compound; symmetry; case; experiment; functional; remark; result
triclinic Ba2LaO6Ru; P-1; N-for-O substitution (N_O) (site 3 of 3), substitution level 1/24; -; r²SCAN; not the ground state; "unit-cell edge length a 6.035 angstrom; lattice constant b 6.034 angstrom; c-axis lattice parameter 6.078 angstrom; ⟨dNN⟩ at the dopant site 1.665 angstrom; atomic volume change ΔΩ/Ω0 0.387 %"
monoclinic Li7Mn5O12; P2/m; Fe-for-Mn substitution (Fe_Mn) (site 1 of 3), substitution level 1/10; -; GGA-PBEsol; doubtful: the run may have ended in a false, metastable or unconverged electronic or spin state; "unit-cell edge length a 4.884 angstrom; lattice constant b 8.463 angstrom; c-axis lattice parameter 5.021 angstrom; mean distance between the dopant and its 6 nearest neighbours 2.059 angstrom; atomic volume change ΔΩ/Ω0 1.057 %"
hexagonal CNi3; P6322; Pd-for-Ni substitution (Pd_Ni), substitution level 1/18; -; r²SCAN; -; "unit-cell edge length a 4.567 angstrom; c-axis lattice parameter 4.317 angstrom; mean distance between the dopant and its 2 nearest neighbours 2.043 angstrom; atomic volume change ΔΩ/Ω0 2.170 %"
AuSbTe; C2/c; S substituting for Te, 1 in 12; -; r²SCAN; -; "unit-cell edge length a 11.96 angstrom; lattice constant b 4.776 angstrom; c-axis lattice parameter 12.49 angstrom; mean distance between the dopant and its 6 nearest neighbours 3.130 angstrom; atomic volume change ΔΩ/Ω0 -0.970 %"
monoclinic Sn4Sr3Zn2; C2/m; -; -; GGA-PBEsol; -; "unit-cell edge length a 11.96 angstrom; lattice constant b 4.658 angstrom; c-axis lattice parameter 9.028 angstrom"
tetragonal Cu3TaZn2; P4/mmm; -; -; r²SCAN; -; "unit-cell edge length a 2.821 angstrom; c-axis lattice parameter 9.972 angstrom"
monoclinic Cu2HgSe2SiTe2; C2; Cl-for-Se substitution (Cl_Se), substitution level 1/8; -; r²SCAN; -; "unit-cell edge length a 12.70 angstrom; lattice constant b 6.091 angstrom; c-axis lattice parameter 6.034 angstrom; mean distance between the dopant and its 4 nearest neighbours 3.090 angstrom; atomic volume change ΔΩ/Ω0 2.930 %"
Mg2Pb5S7; C2/m; -; -; r²SCAN; -; "unit-cell edge length a 7.010 angstrom; lattice constant b 4.047 angstrom; c-axis lattice parameter 23.81 angstrom"
Mg5ZnN4; Pmmn; S substituting for N (6-fold site), 1 in 16; -; r²SCAN; -; "unit-cell edge length a 6.834 angstrom; lattice constant b 7.157 angstrom; c-axis lattice parameter 5.190 angstrom; mean distance between the dopant and its 6 nearest neighbours 2.480 angstrom; atomic volume change ΔΩ/Ω0 4.545 %"
rhombohedral NiPd2Sc4Zn; R-3m; Ag-for-Zn substitution (Ag_Zn), substitution level 1/4; -; r²SCAN; -; "unit-cell edge length a 4.637 angstrom; c-axis lattice parameter 22.66 angstrom; mean distance between the dopant and its 14 nearest neighbours 3.058 angstrom; atomic volume change ΔΩ/Ω0 0.474 %"
tetragonal AuCa2Sr; P4/mmm; Li-for-Au substitution (Li_Au), substitution level 1/8; -; r²SCAN; -; "unit-cell edge length a 3.762 angstrom; c-axis lattice parameter 9.991 angstrom; mean distance between the dopant and its 8 nearest neighbours 3.299 angstrom; atomic volume change ΔΩ/Ω0 1.412 %"
Al2Au2Zr; -; (100)-oriented film, film thickness ~8 Å; -; GGA-PBEsol; -; "unit-cell edge length a 4.065 angstrom; lattice constant b 10.82 angstrom; average nearest-neighbour interatomic distance 2.598 angstrom; thickness excluding van der Waals radii 6.685 angstrom"
alpha-Ga2O3; R-3c; Hf substituting for Ga, 1 in 16; -; r²SCAN; -; "unit-cell edge length a 5.044 angstrom; c-axis lattice parameter 13.60 angstrom; mean distance between the dopant and its 6 nearest neighbours 2.079 angstrom; atomic volume change ΔΩ/Ω0 3.645 %"
Fe3Al; Fm-3m; -; a = 5.792 Å (BiF3 type (D03)); GGA-PBEsol; -; unit-cell edge length a 5.659 angstrom
Fe2W Laves phase; -; Hf-for-W substitution (Hf_W), 8.33% Hf substitution; -; GGA-PBEsol; doubtful; "unit-cell edge length a 4.632 angstrom; c-axis lattice parameter 7.673 angstrom; mean distance between the dopant and its 16 nearest neighbours 2.789 angstrom; atomic volume change ΔΩ/Ω0 0.952 %"
rhombohedral InScSe2; R3m; Sb-for-Se substitution (Sb_Se) (site 1 of 2), substitution level 1/26; -; r²SCAN; -; "unit-cell edge length a 3.905 angstrom; mean distance between the dopant and its 3 nearest neighbours 3.007 angstrom"
tetragonal SnZr2; P4/nmm; Sb-for-Sn substitution (Sb_Sn), substitution level 1/8; -; r²SCAN; -; "unit-cell edge length a 4.127 angstrom; c-axis lattice parameter 8.085 angstrom; mean distance between the dopant and its 9 nearest neighbours 3.006 angstrom; atomic volume change ΔΩ/Ω0 -0.199 %"
monoclinic Ag3Na2P2Rb; C2/m; -; -; r²SCAN; doubtful: the k-mesh, or the interpolation on it, may be too coarse; "unit-cell edge length a 9.886 angstrom; lattice constant b 5.738 angstrom"
InSnTe; -; Sb-for-Sn substitution (Sb_Sn) in a sheet, substitution level 1/8; -; r²SCAN; -; "unit-cell edge length a 4.489 angstrom; thickness excluding van der Waals radii 9.303 angstrom; mean distance between the dopant and its 4 nearest neighbours 2.860 angstrom; per-atom area change ΔA/A0 0.605 %"
tetragonal Ag2La5Sb; I4/mcm; Cu-for-Ag substitution (Cu_Ag), substitution level 1/8; -; r²SCAN; -; "unit-cell edge length a 8.565 angstrom; c-axis lattice parameter 13.51 angstrom; mean distance between the dopant and its 9 nearest neighbours 3.169 angstrom; atomic volume change ΔΩ/Ω0 -0.667 %"
tetragonal Bi3CuHf2; P-4m2; Ge-for-Bi substitution (Ge_Bi) (8-fold site), substitution level 1/12; -; r²SCAN; -; "unit-cell edge length a 4.000 angstrom; c-axis lattice parameter 8.665 angstrom; mean distance between the dopant and its 8 nearest neighbours 2.786 angstrom; atomic volume change ΔΩ/Ω0 -1.819 %"
Mg3IrCu2; P-3m1; -; -; r²SCAN; -; "unit-cell edge length a 4.385 angstrom; c-axis lattice parameter 10.78 angstrom"
Ba3SrAg; Pm-3m; -; -; r²SCAN; -; unit-cell edge length a 6.605 angstrom
BaMgBiF; P4/nmm; -; a = 4.636, c = 9.86 Å (LaOAgS-type (1111) tetragonal, 293 K, powder XRD); r²SCAN; -; "unit-cell edge length a 4.677 angstrom; c-axis lattice parameter 9.845 angstrom"
tetragonal C5TiZr4; I4/mmm; -; -; r²SCAN; -; "unit-cell edge length a 3.293 angstrom; c-axis lattice parameter 23.16 angstrom; mass per unit volume 6.254 g/cc; average nearest-neighbour interatomic distance 2.266 angstrom; shortest nearest-neighbor distance 2.212 angstrom"
orthorhombic C7GeSi8; Pmm2; -; -; r²SCAN; -; "unit-cell edge length a 3.140 angstrom; lattice constant b 6.400 angstrom; c-axis lattice parameter 9.056 angstrom"
monoclinic Al2As6Ga5Sb; Cm; -; -; HSE06; -; "unit-cell edge length a 7.049 angstrom; lattice constant b 4.067 angstrom; c-axis lattice parameter 23.38 angstrom"
triclinic FeGe3; P-1; -; -; r²SCAN; -; "unit-cell edge length a 4.619 angstrom; lattice constant b 4.679 angstrom; c-axis lattice parameter 6.359 angstrom; mass per unit volume 7.245 g/cc; average nearest-neighbour interatomic distance 2.398 angstrom; shortest nearest-neighbor distance 2.366 angstrom"
tetragonal Ca2CdN2; I4/mmm; -; -; GGA-PBEsol; -; "unit-cell edge length a 3.551 angstrom; c-axis lattice parameter 13.37 angstrom; mass per unit volume 4.347 g/cc; average nearest-neighbour interatomic distance 2.179 angstrom; mean bond length at the Cd site for 2-fold coordination 2.052 angstrom"
rhombohedral CoLa2Si; R3m; Y-for-La substitution (Y_La) (site 1 of 2), substitution level 1/14; -; GGA-PBEsol; -; "unit-cell edge length a 4.030 angstrom; c-axis lattice parameter 22.52 angstrom; mean distance between the dopant and its 6 nearest neighbours 2.890 angstrom; atomic volume change ΔΩ/Ω0 -0.943 %"
Co3CdN; Pm-3m; O substituting for N, 1 in 7; -; r²SCAN; -; "unit-cell edge length a 3.841 angstrom; mean distance between the dopant and its 6 nearest neighbours 1.967 angstrom"
Y3Ag3SnSe8; R-3m; -; -; r²SCAN; -; "unit-cell edge length a 8.192 angstrom; c-axis lattice parameter 19.70 angstrom"